Compound	Space group	System	Theory	Remark	Result	experimental value
LaCoGe3	#107	-	r²SCAN+rVV10	-	magnetic moment per atom 0.00 Bohr magnetons per atom	-
Co2NbGa	Fm-3m	-	DFT-r2SCAN	-	largest atom-resolved magnetic moment 1.18 μ_B; magnetic polarization J 0.45 T; modulus of the electron spin polarization P(EF) 100 %; lowest energy among non-FM spin configurations, referenced to FM 121 meV per magnetic atom	saturation moment per atom = 0.347 μB (at 4.2 or 5 K)
ScAlO3 perovskite	Pnma	-	PBE0	-	volume 9.2 A^3/atom	volume = 9.30 Å³/atom (diffraction)
wolframite-type manganese(II) molybdate	-	-	Boltzmann equation in the hybrid HSE06	without scattering by spins	κ_lat anisotropy (most conductive over least conductive direction) at T = 300 K in HSE06 3.06; HSE06 lattice thermal conductivity along the least conductive direction at 300 K 1.56 W m-1 K-1; average κL at 300 K (HSE06, BTE) 3.10 W m-1 K-1	-
Ti2Pd3	#63	-	r²SCAN with the coupling to phonons	-	linear specific heat coefficient γel (r2SCAN, incl. any SOC correction) 10.61 mJ/(mol K²)	-
RbPbIO6	P6322	-	r²SCANh	-	enthalpy of formation -0.82 eV per atom	-
Ti5Os	#12	(111)-oriented surface	DFT-r2SCAN	-	work function 3.65 eV	-
Ni4(PO4)3	I-42d	-	r²SCAN+U	-	volume 10.2 A^3/atom	-
TiNi6Ga	#123	(111)-oriented surface	DFT-r2SCAN	-	work function 4.37 eV	-
ordered Mg0.75Cd0.25S	#215	-	r²SCAN+rVV10	-	magnetic moment per atom 0.00 Bohr magnetons per atom	-
CsPrS2	#166	-	DFT-r2SCAN	4f moments left out	magnetic moment per atom 0.00 Bohr magnetons per atom	-
2H-niobium(IV) selenide	-	-	optB86b-vdW	-	enthalpy of formation -0.88 eV per atom	-